Simulation summary

| Compound | Symmetry | Theory | Remark | Volume [Å³ per atom] | experiment |
|---|---|---|---|---|---|
| HfZr3Ir4Sn4 | Pm | DFT-PBEsol | - | 19.1 | - |
| Pu2O2S | P-3m1, No. 164 | PET-OMat-S+D3(BJ) (machine-learned potential) | - | 16.3 | volume 18.13 Å³/atom (diffraction) |
| Cs2AgBiI2Br4 | I4/mmm, No. 139 | PET-MAD-S 1.6 (machine-learned potential) | - | 39.1 | - |
| Ti2W2CoPt3Si8 | C2/m | DFT (r2SCAN) | - | 14.3 | - |
| Nb2AlC MAX phase | P63/mmc, No. 194 | DFT-PBEsol | - | 14.3 | - |
| Rb2Cd2OSeS | P-1, No. 2 | MACE-MPA-0 (machine-learned potential) | - | 27.4 | - |
| Ir3RuO8 | Immm, No. 71 | MACE-MPA-0 (machine-learned potential) | - | 11.1 | - |
| V2W3Sn | Cmmm | DFT-PBEsol | - | 15.4 | - |
| VNi5 | Cmmm, No. 65 | DFT (r2SCAN) | - | 10.7 | - |
| V2CuNi | C2/m, No. 12 | DFT-PBEsol | - | 11.7 | - |
| InGaO2 | R-3m | hybrid DFT (HSE06) | - | 12.6 | - |
| V5Al | Cmmm, No. 65 | DFT (r2SCAN) | - | 13.6 | - |
| Cs4MgP2 | R-3m, No. 166 | hybrid DFT (HSE06) | - | 46.2 | - |
| LiNbO3-type ZnGeO3 | - | DFT (r2SCAN) | - | 9.5 | - |
| Al5GaNP3As2 | Pm, No. 6 | DFT-PBEsol | - | 19.2 | - |
| Au2SnBi | Pmmn, No. 59 | WC | - | 24.3 | - |
| SrCa5O6 | C2/m, No. 12 | rigid-ion Morse (force field) | - | 14.1 | - |
| ZrTiNbN3 | C2/c, No. 15 | SevenNet-0 (machine-learned potential) | - | 11.1 | - |
| Zr3TiSe2Te6 | P2/m, No. 10 | r²SCAN+D3(BJ) | - | 28.9 | - |
| YPd2Si2 | I4/mmm, No. 139 | DFT-PBEsol | - | 16.6 | - |
| Cu2ZnSnSeTe3 | Cm | DFT (r2SCAN) | - | 27.2 | - |
| Mo3CP | Cmcm, No. 63 | DFT-PBEsol | - | 12.6 | - |
| Ta2Co3Ni3Al4 | I4/mmm, No. 139 | DFT (r2SCAN) | - | 12.3 | - |
| Ag4Ni5 | C2/m, No. 12 | EAM (force field) | - | 14.1 | - |
| CsPbIBr2 | Pmn21, No. 31 | DFT-PBEsol | - | 39.4 | - |
| BaCaRh6Ge4 | P6/mmm, No. 191 | DFT-PBEsol | - | 17.3 | - |
| Pt3RhAl4 | Im-3m, No. 229 | MACE-MPA-0 (machine-learned potential) | - | 14.4 | - |
| YMoO3 | Pnma, No. 62 | DFT (r2SCAN) | not the ground state | 12.3 | - |
| Ca2MgZnN | P4/mmm, No. 123 | DFT (LDA) | - | 19.2 | - |
| LaScCu2O4 | C2/m | DFT (r2SCAN) | - | 15.5 | - |
| MnCoPtAl | F-43m, No. 216 | DFT-PBEsol | - | 12.9 | - |
| CoSiGe | F-43m, No. 216 | hybrid DFT (HSE06) | - | 13.3 | - |